ordered W0.25Mo0.75S1.5Se0.5 (P3m1)
functional: HSE03
calculated band-gap energy: 0.8 eV

FeCr2Se4 (C2/m)
functional: GGA-PBEsol
calculated band-gap energy: 0.0 eV

YSc2N3 (P4/mmm)
functional: WC
calculated band-gap energy: 0.0 eV

tausonite (SrTiO3), ε_biax = +1.5% in the (001) plane
functional: HSE
calculated band-gap energy: 3.3 eV
measured: unstrained SrTiO3 (cubic perovskite, Pm-3m): band gap = 3.2 eV

HfZrO4 (Pmmn)
functional: HSE06@PBE
calculated band-gap energy: 6.2 eV

SnSi5C6 (P3m1)
functional: HSE
calculated band-gap energy: 1.6 eV

WVO4 (Cmmm), in the TiVO4 lattice
functional: GGA-PBE
calculated band-gap energy: 0.0 eV

TiSiN2O (Cc), ε_biax = +1.2% in the (001) plane
functional: HSE06+D3(BJ)
calculated band-gap energy: 3.7 eV

Ge2SSe (Pmn21), at 4.5 GPa
functional: PBE0@PBE
calculated band-gap energy: 1.8 eV
measured: Ge2SSe (alloy, Pnma) at ambient pressure: band gap = 1.38 eV (polarised absorption and photoreflectance)

Na3CaYSe4 (P-43m)
functional: rSCAN
calculated band-gap energy: 3.1 eV

ZrSi2O6 (C222)
functional: HSE06@PBE
calculated band-gap energy: 6.8 eV

L12 Pt3Al, ε_biax = +0.8% in the (001) plane
functional: r²SCAN
calculated band-gap energy: 0.0 eV

ordered Mg0.5Zn0.5Al2O4 (F-43m), ε_biax = -0.75% in the (111) plane
functional: HSE06@PBE
calculated band-gap energy: 6.4 eV

PbSi7C8 (P3m1)
functional: GFN1-xTB (tight binding)
calculated band-gap energy: 1.6 eV

WMo2S6 (P3m1), under uniaxial strain of +2% in the [11-20] direction, other dimensions fixed
functional: GGA-PBEsol
calculated band-gap energy: 0.7 eV

InGa2BN4 (Cm)
functional: HSE06@PBE
calculated band-gap energy: 2.2 eV